Calculated properties

| Compound | Space group | System | Method | Remark | Largest local spin magnetic moment μ_spin [μB] | observed |
|---|---|---|---|---|---|---|
| FeF2 | Pbcn | - | DFT-PBEsol | not the ground state | 3.546 | FeF2 (rutile, P42/mnm): ordered moment 3.93 μB (single crystal, for Fe, high-energy nonresonant magnetic x-ray diffraction) |
| A-Gd2O3 | - | - | DFT-r2SCAN | - | 6.906 | - |
| AcCuF6 | R-3m | (11-20) surface, 3.6 Å film | DFT-HSE06 | - | 1.209 | - |
| Ag3MnF7(010) surface | Cm | 3.5 Å thick | HSE03 | - | 2.617 | - |
| SrMg2H6 | P4/mmm | antimony on the magnesium site, site fraction 1/8 | DFT-r2SCAN | doubtful | 0.070 | - |
| Ta2VO6(010) surface | C2/m | 3.7 Å thick | TM | - | 2.498 | - |
| CaSc2MoO6 | R3 | hydrogen on the oxygen site (4-fold site), site fraction 1/24 | DFT-r2SCAN | doubtful: two programs disagree under PBEsol | 1.794 | - |
| MnAlF5 | Cmcm | - | DFT-PBEsol | - | 4.274 | MnAlF5 (phase not stated): ordered moment 4.05 μB (for Mn, 1.2 K) |
| BaSrCrO4(010) surface | P21/m | 8.7 Å thick | DFT-r2SCAN | - | 1.570 | - |
| CrMoAg6S8 | Amm2 | - | DFT-r2SCAN | - | 2.006 | - |
| Tl2ReCl2Br4 | C2/m | (001) surface, 17.7 Å film | DFT-r2SCAN | not the ground state | 2.034 | - |
| Mo2VO6(001) surface | P42/mnm | 4.2 Å thick | BEEF-vdW | - | 2.411 | - |
| CdVO3 | Pnma | - | HLE16 | - | 1.312 | - |
| Cu2Te2O5Cl2 | P-4 | - | r²SCAN+D4 | not the ground state | 0.659 | ordered moment 0.67 μB (single crystal, for Cu, 1.5 K, single-crystal neutron diffraction) |
| FeBi2HfO6(010) surface | P21/c | 6.0 Å thick | r²SCAN+rVV10 | - | 3.886 | - |
| SrCrMn2F8 | Cmmm | (100) surface, 7.0 Å film | DFT-PBEsol | not the ground state | 4.278 | - |